* In6P5As (P1, triclinic), Se incorporated on the P sublattice (Se_P) (site 4 of 5), substituted fraction x = 1/10: DFT (PBE) lattice constant a 4.297 Å, lattice constant b 7.390 Å, lattice constant c 11.27 Å, mean distance from the doped site to its 4 nearest neighbours 2.765 Å, change in volume per atom 2.621 %
* Hf2CN(110) surface (P4/mmm, tetragonal), slab thickness = 6.9 Å: r2SCAN meta-GGA density of states within about 0.2 eV of the Fermi level 0.217 states/eV per atom
* AlBN2 (P-4m2, tetragonal): LAK calculated widest gap near the Fermi level 4.046 eV, calculated gap between filled and empty levels 4.046 eV
* Y2In(11-20) surface (P6_3/mmc, hexagonal), slab thickness = 5.3 Å: DFT (PBEsol) surface energy 1.0 J/m2
* cobalt blue (CoAl2O4), neutral Al-on-Co antisite (Al_Co), 28 atoms per supercell, pure elements as reference: DFT-LDA formation energy -4.6 eV
* HfSnO4(010) surface (Pnc2, orthorhombic), slab thickness = 9.8 Å: HSEsol calculated smallest direct gap 3.948 eV
* PbSi3C2Ge2 (Pm, monoclinic): RPBE density of states within about 0.4 eV of the Fermi level 0.218 states/eV per atom
* Be4ReGa (F-43m), Li substituting for Ga, 1 in 8: DFT (PBEsol) density of states within about 0.4 eV of the Fermi level 0.465 states/eV per atom
* ferroelectric LiNbO3(11-20) surface, slab thickness = 10.4 Å: HSE06@PBE electron affinity 2.8 eV; vs observed: LiNbO3 (R3c): electron affinity 1.5 eV
* Cd3SeS2 (Imm2, orthorhombic): r2SCAN+D3(BJ) volume 26 Å³/atom
* TiPdSi2(010) surface (P2_1/m, monoclinic), slab thickness = 3.5 Å: WC density of states within about 0.2 eV of the Fermi level 0.812 states/eV per atom
* ordered Hf0.75Zr0.25N (C2/m, monoclinic): DFT (PBEsol) volume 11 Å³/atom
* MgTiO3(001) surface (C2/m, monoclinic), slab thickness = 17.8 Å: DFT-LDA (remark: doubtful: it includes the strain energy of another functional's geometry) surface energy 0.9 J/m2
* L11 PtPd: DFT (PBE) volume 15 Å³/atom
* Ti3In, thin (0001)-oriented layer, thickness ≈ 7 Å: DFT (PBE) work function 4.2 eV
* CsCl-type LiAg(110) surface, slab thickness = 4.4 Å: r2SCAN meta-GGA mean distance to the nearest neighbour 2.771 Å, distance between the film's outermost nuclei 2.917 Å, shortest distance between two atoms 2.770 Å
* MoSiO4 (Cmmm, orthorhombic): PET-OMAD-S (machine-learned potential) bulk modulus 276 GPa
* ZrMoN2 (P3m1, trigonal), at a (0001) biaxial strain of -0.5%, indices referred to the ordered structure's axes: DFT-LDA density of states within about 0.4 eV of the Fermi level 0.494 states/eV per atom
* KN3 (C2/m): DFT (PBEsol) highest zone-centre vibration of the computed cell 2205 cm⁻¹
* ordered Ta0.5Nb0.5P (Imm2, orthorhombic), Ge incorporated on the P sublattice (Ge_P) (next to 4 Nb and 2 Ta), substituted fraction x = 1/18: DFT (PBE) substitution energy 1.8 eV
* SnSSe (P-3m1, trigonal): DFT-LDA volume 23 Å³/atom
* Co3Ni4Cu3 (P3m1, trigonal): PET-OMat-S (machine-learned potential) elastic constant C44 57.97 GPa, Poisson's ratio (Hill average) 0.312
* MnZnO2(11-20) surface (P-6m2, hexagonal), slab thickness = 3.6 Å: rigid-ion Morse (force field) (remark: not the ground state) surface energy 1.0 J/m2
* Nb3Bi (Pm-3n): DFT (PBE) calculated band gap 0.0 eV; vs observed: band gap 0 eV (A15, a metal, no gap)
* Zr2Se3S (P21): HSE06 hybrid DFT calculated band gap 1.1 eV
* Ge2Y2Te5 (P-3m1, trigonal), neutral vacancy on the Te sublattice (V_Te) (next to 3 Y), 36 atoms per supercell: DFT-LDA (remark: doubtful) net spin moment of the cell 0.000 μB
* HgBa2CuO4 (P4/mmm, tetragonal): DFT (PBEsol) lattice constant a 3.871 Å, lattice constant c 9.625 Å; vs observed: a = 3.878, c = 9.507 Å
* Ti3CN2 (P-3m1, trigonal), neutral vacancy on the Ti sublattice (V_Ti) (next to 3 C and 3 N), 24 atoms per supercell: DFT (PBE) mean outward shift of the defect site's first shell of neighbours 0.069 Å, largest shift of a host atom 0.096 Å
* SrTiO3 (P4mm, tetragonal): SevenNet-0 (machine-learned potential) volume 12 Å³/atom; vs observed: SrTiO3 (Pm-3m): volume 11.91 Å³/atom (diffraction)
* Bi2Sb2Se3Te3 (Cm, monoclinic): SevenNet-l3i5+D3(BJ) (machine-learned potential) (remark: without LO-TO splitting) highest zone-center phonon frequency 166 cm-1
* HfZrGeTiO8 (P2, monoclinic): DFT (PBEsol) (remark: doubtful) hole mass (harmonic mean over directions) 2.241 m_e
* Li2ClF (P4/mmm, tetragonal): PBEsol+D3 (remark: doubtful: it includes the strain energy of another functional's geometry) energy of mixing from LiF and LiCl in the Fm-3m structure 188.5 meV/atom